First-principles data

compound; space group; measured; theory; remark; computed direct band gap [eV]
BeN2Si; P41212, #92; -; DFT (r2SCAN); -; 5.91
FNZr; P21/m, #11; -; r2SCAN+rVV10; -; 2.46
PbVO3Cl; C2/m; PbVO3Cl (Pnma): band gap 2.25 eV (powder, diffuse reflectance); hybrid DFT (HSE06); -; 2.78
hexagonal YGaO3; P63cm; -; DFT (r2SCAN); -; 3.68
Ba2CaO6; C2/m, #12; -; hybrid DFT (HSE06); -; 3.98
Br6K3Rh; P21/c, #14; -; hybrid DFT (HSE06); -; 3.14
BeHN; P4/nmm, #129; -; hybrid DFT (HSE06); -; 4.63
O2V(R); -; -; hybrid DFT (HSE06); -; 1.07
defect chalcopyrite CdAl2Te4; I-4; -; hybrid DFT (HSE06); -; 2.52
H18Mg8Os3Si; Cmmm, #65; -; hybrid DFT (HSE06); -; 2.26
F8SbTl; Cmmm, #65; -; hybrid DFT (HSE06); -; 5.23
O6ReTa; P21, #4; -; hybrid DFT (HSE06); -; 2.53
barytocalcite BaC2CaO6; -; -; DFT (r2SCAN); -; 5.44
CaSbAsO6; P312; -; hybrid DFT (HSE06); -; 5.33
ClHoO; P4/nmm, #129; -; hybrid DFT (HSE06); 4f levels left out; 6.55
AgInS8Sc4; F-43m, #216; -; hybrid DFT (HSE06); -; 1.29